DFT results

compound  space group  experimental value  theory  calculated lowest direct energy gap with spin–orbit effects [eV]
SnIr2Se5  P2/m  -  r2SCAN+rVV10  1.01
HfNH  F-43m, cubic  -  r2SCAN meta-GGA  2.54
Rb2Ag2SrI6  C2/m, monoclinic  -  r2SCAN+rVV10  2.80
Rb2SnO3  Cmcm, orthorhombic  -  r2SCAN meta-GGA  2.97
Cs4HI2Br  P2/m, monoclinic  -  r2SCAN+rVV10  3.57
Rb3PaSe8  I-42m  -  r2SCAN+rVV10  1.29
Sr3Sn2As4  C2/c, monoclinic  -  r2SCAN+rVV10  0.35
Tl4Si5O12  C2/c, monoclinic  -  r2SCAN meta-GGA  3.44
TlSnF7  P2_1/c, monoclinic  -  r2SCAN meta-GGA  2.90
RaPb2P2  R-3m, rhombohedral  -  r2SCAN+rVV10  0.06
K2TlHgBr5  Cmc21  -  r2SCAN+rVV10  2.08
Na3WO3F3  R3, rhombohedral  -  r2SCAN meta-GGA  5.12
anatase-type SnO2  I41/amd  SnO2 (rutile, P42/mnm): band gap 3.8 eV (powder, UV-vis-NIR diffuse reflectance)  r2SCAN meta-GGA  2.75
Pb3SI3Br  P2_1/m, monoclinic  -  r2SCAN+rVV10  1.85
KTaSBr4  C2, monoclinic  -  r2SCAN+rVV10  2.27
Tl3AgZr2Se6  C2/m, monoclinic  -  r2SCAN+rVV10  0.96
Cs2KNbPo4  I-42m, tetragonal  -  r2SCAN+rVV10  0.71
Cs2CuAuBr2Cl4  I4/mmm, tetragonal  -  r2SCAN+rVV10  0.46
Cs2SiTe4  C2/m  -  r2SCAN+rVV10  1.54
Rb2Cu2ThTe4  C2/m, monoclinic  -  r2SCAN+rVV10  0.56
RbTaSi3O9  P-6c2  -  r2SCAN meta-GGA  4.73
KY2I7  Cmmm, orthorhombic  -  r2SCAN+rVV10  2.20
K3Na3CaI8  R-3m, rhombohedral  -  r2SCAN+rVV10  4.21
Na4Ge2Te5  P-1, triclinic  -  r2SCAN+rVV10  1.30
Sb2TeI  R-3m  -  r2SCAN+rVV10  0.10
CsPbBiCl6  P312, trigonal  -  r2SCAN+rVV10  3.04
Cs2LiNbTe4  Fddd, orthorhombic  -  r2SCAN+rVV10  1.26
RbTl2TaBr8  P2/m, monoclinic  -  r2SCAN+rVV10  1.20
CaMgTaN3  P2_1/m, monoclinic  -  r2SCAN meta-GGA  1.40
CsTaSiS5  P-1, triclinic  -  r2SCAN+rVV10  1.17
KHg2AlS4  I222, orthorhombic  -  r2SCAN+rVV10  2.15
AgHgBr2Cl  P2_1/m, monoclinic  -  r2SCAN+rVV10  0.94